{"compound": "cubic MgNi₂Sb", "space_group": "No. 225", "method": "PET-MAD-S 1.6 (machine-learned potential)", "volume per atom [Å3/atom]": 14.3, "lab value": "volume = 13.84 Å³/atom (diffraction)"}
{"compound": "SrPd2Sn2", "space_group": "P-1", "method": "PET-OMAD-S (machine-learned potential)", "remark": "doubtful: the cells may differ in a second way, such as a distortion that only some of them made, so their differences needn't come from the stated change", "largest normal-mode wavenumber at the simulation cell's Brillouin-zone center [cm⁻¹]": 200.0}